Simulation summary

Mn3N (space group P6322, #182), +0.8% (10-10) biaxial strain
functional: HSE06
theoretical energy band gap: 0.00 eV

TiNBr (space group R-3m), +1.5% biaxial strain in the (0001) plane
functional: evGW0@r²SCAN
theoretical energy band gap: 1.94 eV

C4Cl3CoO4Si (space group R3, #146), ε_[11-20] = +0.75%, uniaxial
functional: HSE06+D3
theoretical energy band gap: 5.42 eV

NpSn3 (space group Pm-3m, #221), +3% (001) biaxial strain
functional: r²SCAN
theoretical energy band gap: 0.00 eV
observed: unstrained NpSn3 (Pm-3m): band gap 0 eV (a metal, no gap)

TlNO2 (space group P3121, #152)
functional: RS-DDH
theoretical energy band gap: 3.79 eV

MnFeCo3Pd3 (space group P4mm, #99)
functional: SCAN
theoretical energy band gap: 0.00 eV

Fe3Pt2PdNi6 (space group Pmm2, #25), at 7.5 GPa
functional: r²SCAN-L
theoretical energy band gap: 0.00 eV

W2MoCo3 (space group Pmm2, #25), +1.2% (010) biaxial strain
functional: HISS
theoretical energy band gap: 0.00 eV

Co2Pd2Cu (space group I4mm, #107)
functional: HISS
theoretical energy band gap: 0.00 eV

CsKTl2Se4 (space group I422), I422 order with 100% unlike pairs
functional: r²SCANh
theoretical energy band gap: 1.96 eV

LaP2 (space group Fm-3m, #225)
functional: LDA (VWN)
theoretical energy band gap: 0.00 eV

BiS2 (space group C2/m, #12)
functional: HSE06+D3(BJ)
theoretical energy band gap: 1.71 eV
observed: optical gap 1.1 eV (at an unstated temperature, by UV-Vis-NIR spectroscopy)

PbSi6CGe6 (space group Cm, #8), +0.5% (001) biaxial strain
functional: WC
theoretical energy band gap: 0.00 eV

ordered Hg0.5Mg0.5Se (space group Cmc21, #36), with the lattice vectors of CdMgSe2
functional: HSE06
theoretical energy band gap: 1.25 eV

MnFe2Ni2Ir7 (space group Cmm2, #35)
functional: HISS
theoretical energy band gap: 0.00 eV

AuGaSTe (space group R3m)
functional: TM
theoretical energy band gap: 0.00 eV

KBaHgSb (space group F-43m, #216)
functional: r²SCAN
theoretical energy band gap: 1.11 eV

Na6O2ClBr (space group Cmmm, #65)
functional: TASK
theoretical energy band gap: 4.58 eV

monoclinic ScOF (space group P21/c), +2% biaxial strain in the (001) plane
functional: HSE06
theoretical energy band gap: 6.14 eV

Fe3Ni2 (space group P4/mmm)
functional: PBEsol
theoretical energy band gap: 0.00 eV

C18H8N4Te2 (space group C2/m, #12), +1% (001) biaxial strain
functional: HSE06+D3(BJ)
theoretical energy band gap: 0.00 eV

TiBrI2 (space group Ama2), +2% uniaxial strain along [010]
functional: HSE06+D3(BJ)
remark: doubtful
theoretical energy band gap: 0.81 eV

LaTaN2O (space group Fmmm, #69), +1.5% (100) biaxial strain
functional: B3PW91
theoretical energy band gap: 1.99 eV
observed: unstrained LaTaN2O (phase not stated): optical gap 2.0 eV (powder, diffuse reflectance onset)

1T-HfSe2 (space group P-3m1), +3% uniaxial strain along [1-100]
functional: LDA
theoretical energy band gap: 0.36 eV
observed: unstrained HfSe2 (CdI2-type layered hexagonal, P-3m1): band gap 1.22 eV (single crystal, 300 K, optical absorption)